Calculated properties

Calculations on Sc4In2AlN7 [R3m] with r²SCAN+D3(BJ)-ATM yield an atomic volume of 11 Å3/atom.
Calculations on Ba2Ag2SeTeH2 [P4mm] with PBEsol (remark: without LO-TO splitting) yield an ω_max(Γ) of 794 cm^-1.
With MACE-MPA-0 (machine-learned potential), we obtain for BiNbO4 [C2/c] (under biaxial strain of -1% in the (001) plane) an atomic volume of 13 Å3/atom. Measurements on unstrained BiNbO4 (P-1) find a volume of 13.55 Å³/atom (diffraction).
With PET-OMat-S (machine-learned potential), we obtain for Pd5Sn [R32] (remark: without LO-TO splitting) an ω_max(Γ) of 189 cm^-1.
Calculations on Na3CuCl4 [I-42m] with r2SCAN yield a Voigt–Reuss–Hill shear modulus of 3.51 GPa, a polycrystalline Young's modulus (Hill) of 10.04 GPa, an elastic stiffness coefficient c11 of 28.00 GPa, an elastic stiffness coefficient c12 of 23.09 GPa and an elastic stiffness coefficient c13 of 23.05 GPa.
With HSE06, we obtain for MgScSi2 [P4/mmm] (with the lattice vectors of MgScGe2) a DOS within ~0.2 eV of EF of 0.402 states/eV per atom.
Calculations on In3AlAs2Sb2 [P3m1] with PBEsol (remark: without LO-TO splitting) yield an ω_max(Γ) of 327 cm^-1.
Calculations on Nb4N5 [I4/m] (under biaxial strain of -1.6% in the (001) plane) with PBEsol yield a lowest ω_opt(Γ) (< 0 if imaginary) of 160.2 cm^-1.
With MACE-MPA-0 (machine-learned potential), we obtain for Ti4PAsBiSb [P2/m] (under biaxial strain of +3% in the (001) plane) a lowest ω_opt(Γ) (< 0 if imaginary) of 56.79 cm^-1.
With LDA, we obtain for Nb3Si2 [P4/mbm] an atomic volume of 16 Å3/atom.
With HSE06, we obtain for LiGaO2 [I-42d] a computed direct gap Eg,dir of 5.081 eV. Measurements on LiGaO2 (orthorhombic, Pna21) find a band gap of 5.6 eV.
With HSE06, we obtain for Na2CsNbO4 [I-42m] (under biaxial strain of -1% in the (001) plane) a computed direct gap Eg,dir of 5.445 eV, a strain-induced change in total energy of 0.947 meV per atom and a mean in-plane normal stress in the tension-positive convention of -0.844 GPa.
Calculations on TiZr3Cu2 [P4mm] with PBEsol yield an atomic volume of 18 Å3/atom.
With HSE06, we obtain for HfSn5Se12 [C2] (remark: doubtful: it relaxed to a cell whose proportions differ from the given one's by over 8%) a conduction-band effective mass of 0.40 mₑ.
Calculations on PdCd2Au [Fmmm] with PBEsol (remark: doubtful: the cell and its end members may not have kept one structure) yield an excess enthalpy over a mechanical mixture of I4/mmm PdAu3 and I4/mmm PdCd3 of -113.8 meV per atom.
Calculations on ZrVC [I-42d] with HSE12s yield a DOS within ~0.4 eV of EF of 0.454 states/eV per atom.
With PBEsol, we obtain for Mg5ZnS2Te4 [P3m1] a lowest ω_opt(Γ) (< 0 if imaginary) of 21.94 cm^-1, a direction-averaged optical dielectric constant of 5.707 and a zero-frequency electronic refractive index (directional average) of 2.389.
With HSE06, we obtain for Ca4CoCuAg2N2 [I4/mmm] a magnetization M of 0.2 μ_B/atom.
With MACE-MPA-0 (machine-learned potential), we obtain for CoB [Cmcm] (shear strain of +3.38% between the [010] and [100] directions) (remark: without LO-TO splitting) an ω_max(Γ) of 669 cm^-1.
Calculations on AuGaSe2 [P1] with sX-LDA yield a computed direct gap Eg,dir of 1.456 eV.
Calculations on ZnAlPS [R3m] with r2SCAN yield a conduction-band effective mass of 0.37 mₑ.
With PBEsol, we obtain for RuNi2Ge3 [P4/mmm] a bulk modulus of 181 GPa.
With HSE06, we obtain for Zr2Ni2Sn [Cmmm] ((010) plane strained biaxially by +1.5%, remaining dimensions unchanged) a DOS within ~0.2 eV of EF of 0.469 states/eV per atom, a strain-induced change in total energy of 7.215 meV per atom and a mean in-plane normal stress in the tension-positive convention of 4.165 GPa.
Calculations on Ru2Al3 [I4/mmm] with r2SCAN yield a ρ0 × λ (∥ c) of 31.21 10⁻¹⁶ Ω m².